MgSiO3 (C2/m, monoclinic), (001)-plane biaxial strain: +3% / GGA-PBEsol / volume 11 A^3/atom; vs experiment: unstrained MgSiO3 (Pbca): volume = 10.39 Å³/atom (diffraction)
CoAgNi (P3m1, trigonal) / GGA-PBEsol (remark: doubtful) / volume 13 A^3/atom
ZnSnN2 (Pmc21, orthorhombic) / r²SCAN / volume 13 A^3/atom
CdI2-type HfS2 / DFT-LDA / volume 21 A^3/atom
YLuSi2O7 (C2, monoclinic) / GGA-PBE / volume 13 A^3/atom
Ni4ZnO5 (Immm, orthorhombic) / GGA-PBEsol / volume 9 A^3/atom
Zn2SnGeO6 (R3, rhombohedral), (0001)-plane biaxial strain: +3% / SevenNet-0 (machine-learned potential) / volume 11 A^3/atom
SnMoS4 (P3m1, trigonal) / vdW-DF-C09 / volume 20 A^3/atom
LaAuIn (P-62m, hexagonal) / GGA-PBEsol / volume 25 A^3/atom; vs experiment: volume = 24.79 Å³/atom (diffraction)
GeSi5N8 (Pm, monoclinic), +1.5% strain applied along the [010] axis / PET-MAD-S 1.6 (machine-learned potential) / volume 11 A^3/atom
InAgBr2 (R3m, rhombohedral) / PET-OMat-S (machine-learned potential) / volume 39 A^3/atom
Cd3Hg2S3Se2 (R3m, rhombohedral), (0001)-plane biaxial strain: -0.5% / r²SCAN / volume 27 A^3/atom
hexagonal WO3 (P6/mmm, hexagonal) / BLYP / volume 16 A^3/atom; vs experiment: volume = 14.99 Å³/atom (diffraction)
CrFeO3 (R-3, rhombohedral), +2.4% strain applied along the [0001] axis / rigid-ion Morse (force field) / volume 10 A^3/atom
TiFe3N (Pm-3m, cubic) / MACE-MPA-0 (machine-learned potential) / volume 11 A^3/atom
Na6CdI8 (Fm-3m, cubic) / PBE+D3 / volume 34 A^3/atom
TaTiC2 (P-6m2, hexagonal) / GGA-PBE / volume 13 A^3/atom
In2Al4N5P (P3m1), -1% biaxial strain in the (0001) plane / GGA-PBEsol / volume 13 A^3/atom
CuCd (Pm-3m, cubic) / optB88-vdW / volume 16 A^3/atom
CoNi4Si10 (R-3m, rhombohedral), -1% strain applied along the [0001] axis / GFN1-xTB (tight binding) / volume 15 A^3/atom
In2NAs (R3m, rhombohedral) / PET-MAD-S 1.6 (machine-learned potential) / volume 21 A^3/atom
TaPbSe2 (P-6m2, hexagonal), -2% strain applied along the [11-20] axis / GGA-PBE / volume 25 A^3/atom; vs experiment: unstrained TaPbSe2 (P-6m2): volume = 23.96 Å³/atom (diffraction)
SiO2 (P1, triclinic), (001)-plane biaxial strain: -1% / Tersoff (force field) / volume 18 A^3/atom; vs experiment: unstrained SiO2 (P1): volume = 14.74 Å³/atom (diffraction)
PbAlS2F (P4/mmm, tetragonal) / rSCAN / volume 17 A^3/atom